DFT results

compound; symmetry; case; functional; result; expt.
tetragonal In₇AsP₆; No. 119; -; r2SCAN+rVV10; volume 25.8 Å³ per atom; -
MnW6ReSe16; Amm2; -; r2SCAN+rVV10; volume 20.7 Å³ per atom; -
Zn4In3GaAs4Te4; Cm; (211) surface; r2SCAN+rVV10; surface energy 0.59 J/m²; -
BaAgTeF; P4/mmm; interstitial H; r2SCAN+rVV10, against HSE06's band edges; "defect's deepest level, from the nearer band edge 0.60 eV; defect's donor level, below the conduction-band bottom 1.03 eV; defect's acceptor level, above the valence-band top 0.60 eV"; -
monoclinic Sr₂SiS₄; No. 11; -; G0W0@r2SCAN; "least direct gap by G0W0 from r2SCAN 4.95 eV; excess of the least direct gap over the band gap by G0W0 from r2SCAN 0.13 eV"; band gap = 4.35 eV (monoclinic P21/m, powder, diffuse reflectance)
orthorhombic Ba₃O₈; No. 51; -; DFT-r2SCAN; calculated band gap 0.75 eV; -
monoclinic V₂Nb₄CrSiO₂₀; No. 3; -; DFT-HSE06; "calculated least direct gap 2.95 eV; calculated band gap with spin-orbit coupling 2.62 eV"; -
trigonal Nb₂SnPbS₄; No. 156; element: Sn; r2SCAN+rVV10, calibrated; isomer shift of ¹¹⁹Sn 2.99 mm/s; -